Calculated properties

SG4 run on Ag6CuSb2 (space group P-62m, #189) (remark: doubtful) finished: density of states within about 0.2 eV of the Fermi level = 0.322 states/eV per atom
DFT-HSE06 run on CuFSeSr (space group P4/nmm, #129) finished: mean electron effective mass = 0.28 electron masses
DFT-PBEsol run on IrGe4 (space group P3121) finished: volume = 17.3 Å³ per atom
DFT-PBEsol run on La2LiO6Ru (space group P21/c, #14), +2% uniaxial strain along [100] finished: net magnetic moment = 0.30 μB per atom
AM05 run on AgAlMo3Ru3 (space group Pmm2, #25), +1.5% shear strain between [010] and [001] finished: density of states within about 0.2 eV of the Fermi level = 0.966 states/eV per atom
DFT (LDA) run on Fe2Mn (space group C2/m, #12), +3% uniaxial strain along [010] finished: net magnetic moment = 0.00 μB per atom
DFT-PBEsol run on Cu3In2 (space group P-3m1, #164) finished: volume = 16.4 Å³ per atom
vdW-DF2 run on scheelite-type MoO4Sr, at 4 GPa finished: volume = 14.9 Å³ per atom [measured: MoO4Sr (I41/a) at ambient pressure: volume = 14.59 Å³/atom (diffraction)]
DFT-r2SCAN run on Ir4MoTi3 (space group R-3m, #166), on the lattice of Ti3MoCo4 finished: density of states within about 0.2 eV of the Fermi level = 0.654 states/eV per atom
DFT-HSE06 run on wolframite InNbO4, +1% uniaxial strain along [010] finished: computed band gap = 4.80 eV
TASK run on Ni5GaSe2 (space group I4/mmm), -1% biaxial strain in the (001) plane finished: density of states within about 0.2 eV of the Fermi level = 0.489 states/eV per atom
M11 run on RbLaSe2 (space group R-3m) finished: computed band gap = 7.45 eV
WC run on C5Si2TaTi2 (space group P3m1, #156) finished: density of states within about 0.2 eV of the Fermi level = 0.365 states/eV per atom
WC run on BaMn2Pb2 (space group I4/mmm, #139) finished: net magnetic moment = 0.00 μB per atom
DFT-r2SCAN run on Be2HgZnS4 (space group Cm) finished: formation energy = -0.80 eV per atom
DFT-r2SCAN run on monoclinic FeNbO4 (space group P2/c, #13), -1% biaxial strain in the (001) plane finished: volume = 10.8 Å³ per atom [measured: unstrained FeNbO4 (P2/c): volume = 10.82 Å³/atom (diffraction)]
DFT-r2SCAN run on Ca2Cl3Cs2FH2 (space group Cmcm, #63) finished: formation energy = -2.08 eV per atom
DFT-PBEsol run on As2In4Sr (space group R-3m, #166), on the lattice of Li4SrAs2 finished: density of states within about 0.2 eV of the Fermi level = 0.628 states/eV per atom
DFT-r2SCAN run on AlCa2Ir2 (space group Immm, #71), -1.5% uniaxial strain along [001] finished: volume = 20.3 Å³ per atom
PET-OMat-S (machine-learned potential) run on Ti2Al3Co3 (space group R-3m), on the lattice of Ti2Al3Pt3 finished: elastic constant C44 = 40.38 GPa, Poisson's ratio (Hill average) = 0.218, longitudinal speed of sound in a polycrystal = 4.967 km/s, transverse speed of sound in a polycrystal = 2.981 km/s, elastic Debye temperature = 394.0 K
DFT-PBEsol run on Al3AsGa4P6 (space group R3m, #160) finished: formation energy = -0.46 eV per atom
PET-OMAD-S (machine-learned potential) run on S2SnSr (space group Pmc21, #26) (remark: without LO-TO splitting) finished: highest zone-center phonon frequency = 253 cm⁻¹
mBEEF run on La2CuO4 (space group Cmce) finished: density of states within about 0.4 eV of the Fermi level = 0.143 states/eV per atom
DFT-PBEsol run on AgCsSe3U (space group Cmcm, #63) finished: lattice constant a = 4.169 Å, lattice constant b = 15.69 Å, lattice constant c = 10.67 Å, density = 6.811 g/cm³, mean distance to the nearest neighbour = 2.787 Å [measured: a = 4.219 Å (single crystal, 153 K, single-crystal X-ray diffraction, on the paper's own axes)]
PBEsol+SOC run on AuCo3N (space group P-4m2, #115) (remark: not the ground state) finished: net magnetic moment = 0.00 μB per atom
SevenNet-0 (machine-learned potential) run on HfNb2Si8Ti (space group P2, #3) finished: shear modulus (Hill average) = 57.02 GPa, Young's modulus (Hill average) = 151.7 GPa, Poisson's ratio (Hill average) = 0.330, longitudinal speed of sound in a polycrystal = 6.204 km/s, transverse speed of sound in a polycrystal = 3.125 km/s, elastic Debye temperature = 422.2 K
DFT (LDA) run on F3InTa (space group Pm-3m, #221) (remark: doubtful: a missing or small moment may come from starting with too little spin, or none) finished: volume = 14.7 Å³ per atom
DFT (LDA) run on AuCNO (space group Cmcm, #63) finished: computed band gap = 1.06 eV
DFT-PBEsol run on Co2Fe3Mn2 (space group Cm, #8) finished: net magnetic moment = 1.70 μB per atom
PET-OMAD-S (machine-learned potential) run on Li3TaSe4 (space group I-42m) finished: volume = 24.6 Å³ per atom
DFT-HSE06 run on CSiTiV (space group P-3m1, #164), -2.4% uniaxial strain along [0001] finished: density of states within about 0.2 eV of the Fermi level = 0.308 states/eV per atom, energy relative to the unstrained cell = 7.143 meV/atom, uniaxial stress, positive in tension = -7.514 GPa
DFT-r2SCAN run on Pt3PdCo4 (space group P4mm), spins ferromagnetic finished: density of states within about 0.2 eV of the Fermi level = 0.772 states/eV per atom, spin polarisation near the Fermi level = -64.68 %, largest spin moment on one atom = 2.226 μB